Calculated properties

We ran r2SCAN+rVV10 on HgCdZn (space group Fmmm, orthorhombic) and found that its energy of formation is 0.06 eV/atom.
When Au3TaTe4 (space group P-43m) (temperature: 300) is calculated with r2SCAN+rVV10, the lattice thermal conductivity along c at 300 K by the Boltzmann equation in r2SCAN is 1.82 W/(m K).
We ran r2SCAN+U on CuMoO4 (space group C2/m, monoclinic) and found that its volume is 13.5 Å³/atom. In the lab, CuMoO4 (P-1) shows a volume of 11.13 Å³/atom (diffraction).
When the (10-12) surface of BaPd (space group P63/mmc) is calculated with r2SCAN, the surface energy is 0.62 J/m2.